Simulation summary

Crystal  Symmetry  System  Method  Remark  Result  measured
Al2SnSe  I-42d  -  PET-MAD-S 1.6 (machine-learned potential)  -  lowest optical phonon frequency at Γ (imaginary shown as negative) 62.21 cm⁻¹; average κL at room temperature 9.103 W m⁻¹ K⁻¹; basal-plane (⊥ c) lattice thermal conductivity at room temperature 9.544 W m⁻¹ K⁻¹; κL along the c axis at room temperature 8.222 W m⁻¹ K⁻¹; directionally averaged lattice thermal conductivity at room temperature without isotope scattering 9.407 W m⁻¹ K⁻¹  -
CaLi2GeSe2S2  Fmm2, No. 42  -  PET-OMAD-S (machine-learned potential)  -  lowest optical phonon frequency at Γ (imaginary shown as negative) 90.81 cm⁻¹  -
Mg2BaSeS2  Immm, No. 71  uniaxial strain ∥ [001]: +3%  r2SCAN meta-GGA  -  lowest optical phonon frequency at Γ (imaginary shown as negative) 50.58 cm⁻¹; ⟨ε∞⟩ 4.819; directionally averaged long-wavelength refractive index 2.195  -
Cu2CrS4 (copper chromium sulfide)  P-42m, No. 111  -  DFT-LDA  -  lowest optical phonon frequency at Γ (imaginary shown as negative) 98.75 cm⁻¹  -
RuCuSn intermetallic  P4/nmm, No. 129  -  PET-MAD-S 1.6 (machine-learned potential)  -  lowest optical phonon frequency at Γ (imaginary shown as negative) 79.32 cm⁻¹  -
ordered Sc3Cu2Al0.5In0.5  I4/mmm, No. 139  -  DFT (PBEsol)  -  lowest optical phonon frequency at Γ (imaginary shown as negative) 34.77 cm⁻¹  -
MnGa4 intermetallic  Pnnm, No. 58  -  DFT (PBEsol)  not the ground state  lowest optical phonon frequency at Γ (imaginary shown as negative) 12.40 cm⁻¹  -
CuInSe2  P3m1  -  PET-OMAD-S (machine-learned potential)  -  lowest optical phonon frequency at Γ (imaginary shown as negative) 34.69 cm⁻¹; average κL at room temperature 3.791 W m⁻¹ K⁻¹; basal-plane (⊥ c) lattice thermal conductivity at room temperature 4.293 W m⁻¹ K⁻¹; κL along the c axis at room temperature 2.787 W m⁻¹ K⁻¹; directionally averaged lattice thermal conductivity at room temperature without isotope scattering 3.813 W m⁻¹ K⁻¹  CuInSe2 (I-42d): thermal conductivity = 5 W/(m K) (polycrystal, 295 K, less the electrons' part, laser flash), thermal conductivity = 0.086 W/(cm K) (273 K); CuInSe2 (chalcopyrite, I-42d): thermal conductivity = 0.09 W/(cm K)